Task: estimate the LAK result for PtCd2Zn [P4/mmm].
Answer: electronic DOS in a window of about ±0.2 eV centered on the Fermi energy 0.312 states/eV per atom and average band velocity magnitude at EF 10.54 10⁵ m/s

Task: estimate the DFT-PBEsol result for Lu4Ag2LiCuS8 [Cm] (-0.75% biaxial strain in the (001) plane) (remark: doubtful).
Answer: electron band mass 0.91 m₀

Q: What does PET-OMat-S (machine-learned potential) give for a free-standing 2D crystal of GeBi2S2Te2 (+3.2% uniaxial strain in its plane, at right angles to a shortest lattice vector) (remark: without LO-TO splitting)?
A: The highest-frequency Γ mode without LO–TO splitting is 214 1/cm.

Task: estimate the DFT-PBEsol result for ReSTe [Pm].
Answer: calculated band gap Eg 0.00 eV

Q: What does MACE-MPA-0 (machine-learned potential) give for MnFe2Pd4Ni5 [Pmm2] (+1.2% biaxial strain in the (100) plane)?
A: The strain energy per atom is 2.583 meV per atom and the mean biaxial stress (tension positive) is 2.597 GPa.

Task: estimate the DFT-PBE result for IrCo3 [Cmc21] (-0.8% biaxial strain in the (001) plane).
Answer: first-shell Co bond distance (max.) 2.608 angstrom and out-of-plane strain ε⊥ for the (001) orientation 0.558 %

Task: estimate the rigid-ion Morse (force field) result for reidite (ZrSiO4) [I41/a] (+0.5% biaxial strain in the (001) plane).
Answer: strain energy per atom 0.944 meV per atom and mean biaxial stress (tension positive) 3.016 GPa

Q: What does DFT (r2SCAN) give for Ga5P3As2 [R3m] (remark: doubtful)?
A: The electron band mass is 0.20 m₀.

Q: What does PET-OMAD-S (machine-learned potential) give for Ga5AlAs6 [Cm] (remark: without LO-TO splitting)?
A: The highest-frequency Γ mode without LO–TO splitting is 358 1/cm.

Q: What does DFT (r2SCAN) give for Ga2AlAs2Sb [Imm2] (+2.25% uniaxial strain along [100])?
A: The strain energy per atom is 3.968 meV per atom and the uniaxial normal stress (compression negative) is 2.292 GPa.

Q: What does RPBE give for a free-standing 2D crystal of ordered Cd0.75Zn0.25Cl2?
A: The ionization potential is 7.67 eV.

In the lab, unstrained NbSn2 (Fddd) shows a volume of 22.19 Å³/atom (diffraction).
Task: estimate the DFT-PBEsol result for NbSn2 [Fddd] (-2.4% uniaxial strain along [001]).
Answer: average volume per atom 21.7 Å³/atom

Q: What does HSE06@PBE give for AlB2N3 [Cmc2_1] (at 8 GPa)?
A: The calculated band gap Eg is 5.79 eV.

Task: estimate the rev-vdW-DF2 result for TaMoSTe3 [P3m1].
Answer: cell length a 3.510 angstrom, c 13.63 angstrom, volumetric mass density 7.895 g/cm^3, average nearest-neighbor distance 2.660 angstrom, minimum distance from S to its nearest neighbors 2.481 angstrom and first-shell S bond distance (max.) 2.481 angstrom

Task: estimate the DFT-PBE result for Al2NP [P-4m2] (Pm order with 67% unlike pairs).
Answer: calculated band gap Eg 0.00 eV

Q: What does PET-OMAD-S+D3(BJ) (machine-learned potential) give for In3SbPAs [P3m1]?
A: The average volume per atom is 28.3 Å³/atom.

Q: What does DFT (LDA) give for VRuS4 [P2_1/c] (at 5 GPa)?
A: The net magnetic moment μ is 0.48 μB/atom.

Q: What does rev-vdW-DF2 give for Mn2PBr [R3m]?
A: The calculated band gap Eg is 0.00 eV.

Q: What does DFT-PBE give for Li3Bi2PS6 [P-3m1]?
A: The electron band mass is 0.25 m₀.

In the lab, unstrained BaZrO3 (perovskite, Pm-3m) shows a band gap of 5.0 eV (powder, optical spectroscopy).
Task: estimate the GW (G0W0@PBE) result for cubic barium zirconate [Pm-3m] (+2% uniaxial strain along [111]).
Answer: calculated band gap Eg 4.56 eV

Task: estimate the DFT-PBEsol result for ordered Cd0.5Zn0.5S [Cm] (+1.8% shear strain between [100] and [010]).
Answer: electron band mass 0.14 m₀

Q: What does vdW-DF-cx give for ordered W0.75Mo0.25S2 [P-6m2]?
A: The formation energy from the elements is -1.05 eV per atom.

Q: What does DFT-PBEsol give for HfTiVN3 [I4mm] (+1% biaxial strain in the (001) plane, other dimensions held)?
A: The average nearest-neighbor distance is 2.058 angstrom, the minimum distance from Ti to its nearest neighbors is 1.995 angstrom and the first-shell Ti bond distance (max.) is 2.290 angstrom.

Q: What does DFT (LDA) give for CdCl2-type nickel chloride (-2% biaxial strain in the (0001) plane) (remark: without LO-TO splitting)?
A: The highest-frequency Γ mode without LO–TO splitting is 286 1/cm.

Task: estimate the GFN1-xTB (tight binding) result for CoIrNi2Si4 [Pm] (remark: doubtful: it relaxed to a cell whose proportions differ from the given one's by over 8%; without LO-TO splitting).
Answer: highest-frequency Γ mode without LO–TO splitting 368 1/cm

Task: estimate the DFT-PBEsol result for C15 ZrMo2 [Fd-3m] (-0.8% biaxial strain in the (001) plane).
Answer: electronic DOS in a window of about ±0.2 eV centered on the Fermi energy 0.544 states/eV per atom, strain energy per atom 1.792 meV per atom and mean biaxial stress (tension positive) -1.990 GPa

Task: estimate the PET-OMat-S (machine-learned potential) result for ordered Ge0.1875Si0.8125 [Pm] (-0.75% biaxial strain in the (001) plane).
Answer: strain energy per atom 1.448 meV per atom and mean biaxial stress (tension positive) -1.500 GPa

Q: What does DFT-PBE give for KNaAgI3 [Pmm2]?
A: The average volume per atom is 40.9 Å³/atom.

Q: What does DFT-PBE give for BaSrScNbO6 [P4/nmm] (-3.6% uniaxial strain along [110])?
A: The calculated band gap Eg is 0.70 eV.

Task: estimate the PW91 result for GaAl2Sb2As [Imm2] (+0.5% biaxial strain in the (001) plane).
Answer: strain energy per atom 0.369 meV per atom and mean biaxial stress (tension positive) 0.421 GPa

Q: What does PET-OMat-S (machine-learned potential) give for Cu4CdCaSn2S8 [P-42m]?
A: The elastic stiffness coefficient c44 is 16.26 GPa.

Q: What does rigid-ion Morse (force field) give for Mg4ZrTiO8 [C2/m] (+3% uniaxial strain along [001])?
A: The strain energy per atom is 7.375 meV per atom and the uniaxial normal stress (compression negative) is 6.714 GPa.